Computed values

formula  space group  case  theory  remark  result  experiment
TaNbP2  Imm2  -  r2SCAN  -  volume per atom 15.9 A^3/atom  -
Mg-Y-Ni-Ag compound MgY2NiAg  Cmmm  +4.5% (100) biaxial strain  BLYP  -  volume per atom 24.3 A^3/atom  -
lead zirconium titanium oxide Pb3Zr2TiO9  Cm  [001] axis strained uniaxially by +2.25%  HSEsol  -  theoretical Eg^dir 4.167 eV  -
tungsten molybdenum rhenium sulfide WMo2ReS8  P-6m2  +1.2% (0001) biaxial strain  GFN1-xTB (tight binding)  doubtful: it relaxed to a cell whose proportions differ from the given one's by over 8%  volume per atom 17.8 A^3/atom  -
In5AlAs6  Immm  -  PBEsol  doubtful: it includes the strain energy of another functional's geometry  formation energy from the elements 0.10 eV per atom  -
MnSbS2Br  C2/m  spins antiparallel between neighbouring (001) planes  PBEsol  -  volume per atom 21.7 A^3/atom  MnSbS2Br (C2/m): volume 23.38 Å³/atom (diffraction)
copper zinc tin oxide Cu2ZnSnO4  P-3m1  +1.5% (0001) biaxial strain  AM05  -  DOS within ~0.2 eV of EF 0.585 states/eV per atom; largest local spin magnetic moment μ_spin 0.000 Bohr magnetons  -
R8 Ge  R-3  -  PBE  -  mass density 5.575 g/cc; avg. NN distance rNN 2.512 angstrom; unit-cell parameter a 10.02 angstrom; c-axis lattice parameter 5.969 angstrom; shortest interatomic distance involving Ge 2.507 angstrom  Ge (diamond type, Fd-3m): density 5.35 g/cm³
gallium telluride GaTe  -  2D sheet  HSE06@PBE  -  electron affinity 3.22 eV  -
hafnium zirconium tin selenide HfZrSnSe6  P3m1  -  PBE+D3(BJ)  -  formation energy from the elements -1.01 eV per atom  -
CdCl2-type NiCl2  -  -2% (0001) biaxial strain  PBE+D3(BJ)  -  orientationally averaged effective hole mass (harmonic average) 1.183 m₀; largest local spin magnetic moment μ_spin 1.435 Bohr magnetons; energy difference ΔE with respect to the unstrained lattice 6.550 meV per atom; average in-plane stress (σxx + σyy)/2 (tensile > 0) -2.556 GPa  unstrained NiCl2 (R-3m): ordered moment 2.11 μB (for Ni)
Z-phase CrNbN  -  -0.5% (001) biaxial strain  PBE  -  unit-cell parameter a 3.009 angstrom; c-axis lattice parameter 7.389 angstrom; mass density 7.888 g/cc; avg. NN distance rNN 2.071 angstrom; minimum first-shell coordination distance d_min of N 2.033 angstrom; distance from N to its farthest first-shell neighbor 2.329 angstrom  unstrained CrNbN (Z-phase, P4/nmm): a = 3.037, c = 7.391 Å
SnZnS2  -  sheet  PBEsol+D3(BJ)  doubtful  electron affinity 4.35 eV  -
InGaPSb  P3m1  +1% biaxial strain in the (0001) plane  PBE  -  volume per atom 28.8 A^3/atom  -
tungsten sulfide WS2  -  2D sheet, under an in-plane biaxial strain of +2%  PBE  -  lowest zone-center optical phonon frequency (negative if imaginary) 280.4 cm-1  -
Li-Ag compound Li3Ag  I4/mmm  -  PBEsol  -  volume per atom 16.1 A^3/atom  -